First-principles data

| Compound | Symmetry | Functional | Remark | Theoretical energy gap [eV] | measured |
|---|---|---|---|---|---|
| HfO10Ta2Te | I-4m2, no. 119 | hybrid DFT (HSE06) | - | 1.8 | - |
| ordered Ga0.25Al0.75N | Pmn21, no. 31 | hybrid DFT (HSE06) | - | 5.0 | Ga0.25Al0.75N (alloy, wurtzite, P63mc): band gap = 5.25 eV (film, 300 K, deep-UV photoluminescence) |
| CaP2SrZn | Cmc21, no. 36 | hybrid DFT (HSE06) | - | 1.2 | - |
| Br4CdMn2Pb2Se3 | C2/m, no. 12 | HSEsol | - | 2.8 | - |
| N2NbY | R3m, no. 160 | hybrid DFT (HSE06) | - | 0.5 | - |
| INa3Te2 | P63/mmc, no. 194 | hybrid DFT (HSE06) | - | 1.5 | - |
| C6Cs3K3Pd2Pt | C2, no. 5 | hybrid DFT (HSE06) | - | 2.1 | - |
| Ra4Ba2Hf5TiO18 | C2/m | r²SCANh | - | 4.0 | - |
| Al2O9Rh4 | P-3c1, no. 165 | hybrid DFT (HSE06) | - | 3.3 | - |
| MoN3Rb3 | C2/m, no. 12 | hybrid DFT (HSE06) | - | 2.4 | - |
| cubic dimagnesium stannide | - | hybrid DFT (HSE06) | without spin-orbit coupling | 0.2 | band gap = 0.36 eV (antifluorite, 0 K) |
| RuAl3 | P42/mnm | hybrid DFT (HSE06) | - | 0.5 | - |
| BaNNbO2 | Pmc21, no. 26 | G0W0 with spin-orbit coupling | - | 3.0 | BaNNbO2 (alloy, Pm-3m): band gap = 1.8 eV (optical absorption edge) |
| CsGeMgRbTe4 | I-4, no. 82 | DD-r²SCANH with spin-orbit coupling | - | 2.1 | - |
| NiP4Pd2S2 | P21/c, no. 14 | r²SCAN+rVV10 | - | 1.0 | - |
| AlNOF4 | Pmmn | hybrid DFT (HSE06) | - | 4.5 | - |
| Ca2Hf3O8 | C2/m, no. 12 | PBE0 | - | 6.6 | - |
| CaSn4Te5 | Cmmm, no. 65 | r²SCAN+rVV10 | - | 0.3 | - |
| SnAsP | Pbam | hybrid DFT (HSE06) | - | 1.1 | - |
| AcBi2Mg2 | P-3m1, no. 164 | r²SCAN+rVV10 | - | 0.0 | - |
| LuNi2O4 | Fd-3m | DFT (r2SCAN) | - | 0.0 | - |
| ReS4V | Pbcm, no. 57 | hybrid DFT (HSE06) | - | 1.2 | - |
| C2Ga6Ta9W | P312, no. 149 | DFT (r2SCAN) | - | 0.0 | - |
| AlSbTe4Zn4 | R3m, no. 160 | G0W0 with spin-orbit coupling | - | 2.1 | - |